CsCaI2Br in Pmmm, +2% biaxial strain in the (001) plane
functional: DFT-PBEsol
mean atomic volume: 42 Å^3/atom

Co2P in #225
functional: MACE-MPA-0 (machine-learned potential)
incompressibility: 208 GPa

Al2Se3 in #164, +0.8% strain applied along the [1-100] axis
functional: HSE06@PBE
theoretical band gap E_g: 1.0 eV
experiment: unstrained Al2Se3 (α): band gap = 3.1 eV

LaTaO4 in #115
functional: DFT-PBE
remark: doubtful
m_h* (harmonic average over directions): 8.152 m_0

Ba2TiSnO6 in #123, +2.4% strain applied along the [001] axis
functional: DFT-r2SCAN
strain-induced change in total energy: 5.219 meV atom⁻¹
uniaxial tensile stress (negative in compression): 5.282 GPa

Mo, 20 GPa
functional: DFT-PBEsol
DOS within ~0.2 eV of E_F: 0.597 states/eV per atom
Fermi-surface average of v_F: 8.541 10⁵ m/s
direction-averaged Drude plasma frequency: 9.553 eV
⟨ρλ⟩ (orientational average): 5.340 10⁻¹⁶ Ω m²
experiment: Mo (Im-3m): product of resistivity and mean free path = 7.7 10⁻¹⁶ Ω m² (film, 295 K, by Fuchs' model, Fuchs-Sondheimer fit of resistivity against thickness); Mo (Im-3m) at ambient pressure: plasma energy = 7.2 eV (295 K, Drude fit)

Ga5AlP5Sb in #156
functional: DFT-PBEsol
incompressibility: 76 GPa

Ta2NbCN2 in #8, Cm-ordered, unlike-pair fraction 56%
functional: DFT-PBE
mean atomic volume: 12 Å^3/atom

Na2TeO4 in #70
functional: SevenNet-l3i5 (machine-learned potential)
mean atomic volume: 16 Å^3/atom
experiment: Na2TeO4 (Pbcn): volume = 13.22 Å³/atom (diffraction)

wurtzite MgTe, +2.4% equibiaxial strain in (11-20), other strain components zero
functional: GW (G0W0@PBE)
theoretical band gap E_g: 3.2 eV
experiment: unstrained MgTe (β, wurtzite, P63mc): band gap = 3.49 eV (direct)

SrCaSbI in #47
functional: PET-OMAD-S (machine-learned potential)
incompressibility: 32 GPa

Pt2NI in #115
functional: optB88-vdW
DOS within ~0.2 eV of E_F: 0.439 states/eV per atom
Fermi-surface average of v_F: 2.536 10⁵ m/s

ScFeO3 in #99
functional: DFT-PBEsol
remark: not the ground state
ΔE_f: -2.1 eV atom⁻¹

GeSi2 in #74, 4.5 GPa
functional: GFN1-xTB (tight binding)
remark: without LO-TO splitting
highest-frequency Γ mode without LO–TO splitting: 482 1/cm

NaCuHg in #187
functional: RPBE
remark: doubtful: it relaxed to a cell whose proportions differ from the given one's by over 8%
θ_D from elastic constants: 181.0 K

InGaZnO4 in #160, under uniaxial strain of +3% in the [0001] direction, other dimensions fixed
functional: DFT-PBEsol
m_e*: 0.17 m_0
experiment: unstrained InGaZnO4 (R-3m): electron mass = 0.2 m_e (Seebeck coefficient against carrier density)